Compound & Symmetry & System & Theory & Remark & Result & lab value \\
\hline
GaAlN2 & Cm & +1% biaxial strain in the (100) plane & DFT (PBEsol) & - & strain energy per atom 2.418 meV atom⁻¹; mean in-plane stress (negative in compression) 3.623 GPa & - \\
SnGe$_3$Te$_4$ & C2/m, monoclinic & -1.2% strain applied along the [100] axis & DFT-LDA & - & strain energy per atom 0.847 meV atom⁻¹; uniaxial stress (+ tensile, − compressive) -0.778 GPa & - \\
ZrTiSn$_2$S$_8$ & - & two-dimensional crystal, -1.5% in-plane biaxial strain & DFT-LDA & - & E$_{vac}$ − E$_F$ 6.54 eV & - \\
PbAl2ZrO6 & I-42m & at 15 GPa & DFT (PBEsol) & - & V/N 9.7 Å^3/atom & - \\
InTeI & - & sheet & r2SCAN+D3(BJ) & - & electron affinity χ 4.17 eV & - \\
Mg$_3$S$_2$Se & P3m1, trigonal & - & DFT-LDA & - & theoretical minimum direct band gap 2.659 eV & - \\
ZrHf$_3$Si$_4$ & Pm, monoclinic & - & DFT (r2SCAN) & - & formation energy -0.89 eV atom⁻¹ & - \\
Al3PAsSb & P3m1 & - & PET-MAD-S 1.6 (machine-learned potential) & - & frequency of the lowest Γ-point optical mode (negative values denote imaginary frequencies) 58.45 cm⁻¹ & - \\
strontium titanium trioxide & P3m1, trigonal & - & MACE-MPA-0 (machine-learned potential) & - & formation energy -2.89 eV atom⁻¹ & SrTiO3 (cubic, Pm-3m): formation enthalpy -1670.7 kJ/mol (298 K) \\
VSeTe & - & two-dimensional crystal, -0.5% in-plane biaxial strain & DFT (PBEsol) & - & electron affinity χ 5.17 eV & - \\
In$_2$PAs & P$\bar{4}$m2, tetragonal & - & hybrid DFT (HSE06) & - & theoretical E$_{gap}$ 0.44 eV & - \\
WSSe & P$\bar{6}$m2, hexagonal & external pressure of 3 GPa & DFT (PBE) & - & theoretical minimum direct band gap 1.592 eV & WSSe (alloy, P63/mmc): optical gap 1.77 eV (1 layer, micro-photoluminescence peak) \\
GeSiN$_2$O & Cm, monoclinic & +3% uniaxial deformation along [010], cell otherwise fixed & DFT (PBE) & - & theoretical E$_{gap}$ 3.04 eV & - \\
B$_2$NP & P3m1, trigonal & - & DFT (PBEsol) & - & V/N 8.6 Å^3/atom & - \\
Cu2PbGeS4 & I-4 & +2.4% biaxial strain in the (001) plane, other dimensions held & DFT (r2SCAN) & - & harmonic average of the effective mass of holes over crystal directions 0.866 m₀; strain energy per atom 9.929 meV atom⁻¹; mean in-plane stress (negative in compression) 2.879 GPa & - \\
VZrSe$_4$ & - & two-dimensional crystal, +2.4% in-plane biaxial strain & revPBE & - & E$_{vac}$ − E$_F$ 5.61 eV & - \\
InSb3Se3Te3 & R3m & - & PET-OMat-S+D3(BJ) (machine-learned potential) & - & frequency of the lowest Γ-point optical mode (negative values denote imaginary frequencies) 21.84 cm⁻¹ & - \\
Cd2Cl3Br & P3m1 & - & GLLB-SC & - & electron effective mass 0.40 m₀ & - \\
PbSiCSn & Pmm2, orthorhombic & +2% strain applied along the [010] axis & r2SCAN+rVV10 & - & electronic DOS in a window of about ±0.2 eV centered on the Fermi energy 0.259 states/eV per atom; average electron speed at the Fermi level 9.204 10⁵ m/s & - \\
2H-SiGe & - & +1.2% strain applied along the [11$\bar{2}$0] axis & DFT-LDA & - & theoretical E$_{gap}$ 0.21 eV & Si0.5Ge0.5 (alloy, amorphous): optical gap 1.45 eV (film, hydrogenated a-Si,Ge:H, about 50 at.% Ge, glow discharge, Tauc plot) \\
ScIrSi3 & I4mm & - & DFT (PBE) & - & formation energy -0.62 eV atom⁻¹ & - \\
cubic lead(II) titanate & - & external pressure of 8 GPa & DFT (PBE) & - & V/N 12.0 Å^3/atom & PbTiO3 (P4mm) at ambient pressure: volume 12.68 Å³/atom (298 K, diffraction) \\
Pb$_6$S$_5$Se & C2/m, monoclinic & (001) biaxial strain, ε = +1.5% & DFT (r2SCAN) & - & strain energy per atom 3.441 meV atom⁻¹; mean in-plane stress (negative in compression) 1.371 GPa & - \\
WMoS$_2$Se$_2$ & - & two-dimensional crystal, +0.75% in-plane biaxial strain & DFT (PBE) & - & strain energy per atom 1.389 meV atom⁻¹; average in-plane stress (tensile positive) 1.110 N/m & - \\
Pb$_4$SnSe$_5$ & I4/mmm, tetragonal & - & SevenNet-l3i5 (machine-learned potential) & - & shear modulus (VRH average) 21.38 GPa; isotropic Young's modulus in the Voigt–Reuss–Hill (VRH) scheme 55.50 GPa; C$_{11}$ 73.15 GPa; C$_{12}$ 47.46 GPa; C$_{13}$ 16.64 GPa; C$_{33}$ 103.7 GPa & - \\
TiNbO$_4$ & I$\bar{4}$m2, tetragonal & - & DFT (PBEsol) & - & electronic DOS in a window of about ±0.2 eV centered on the Fermi energy 0.583 states/eV per atom; spin polarization near the Fermi level 51.33 %; maximum spin magnetic moment on a single atom 0.290 μ_B & - \\
Rb$_2$PtS$_2$ & Immm, orthorhombic & -1.2% strain applied along the [100] axis & HSE06@PBE & - & theoretical minimum direct band gap 2.982 eV & - \\
Ge$_2$SiC & P3m1, trigonal & - & rev-vdW-DF2 & - & V/N 16.5 Å^3/atom & - \\
NiO & Fm-3m & +1.5% biaxial strain in the (001) plane & rev-vdW-DF2 & not the ground state & electronic DOS in a window of about ±0.2 eV centered on the Fermi energy 0.826 states/eV per atom; average electron speed at the Fermi level 3.329 10⁵ m/s; spin polarization near the Fermi level -14.34 %; maximum spin magnetic moment on a single atom 1.155 μ_B; strain energy per atom 2.368 meV atom⁻¹; mean in-plane stress (negative in compression) 3.048 GPa & unstrained NiO (Fm-3m): ordered moment 1.93 μB (for Ni) \\
Mn$_2$ReCSn & P4/mmm, tetragonal & (001) biaxial strain, ε = +1% & DFT (PBEsol) & - & electronic DOS in a window of about ±0.2 eV centered on the Fermi energy 0.611 states/eV per atom; spin polarization near the Fermi level -22.32 %; maximum spin magnetic moment on a single atom 1.357 μ_B; strain energy per atom 4.269 meV atom⁻¹; mean in-plane stress (negative in compression) 5.528 GPa & - \\
bcc molybdenum & - & - & DFT-LDA & - & V/N 15.1 Å^3/atom & volume 15.57 Å³/atom (diffraction) \\
half-Heusler NiFeSb & - & - & PET-OMat-S (machine-learned potential) & not the ground state & frequency of the lowest Γ-point optical mode (negative values denote imaginary frequencies) 155.9 cm⁻¹ & - \\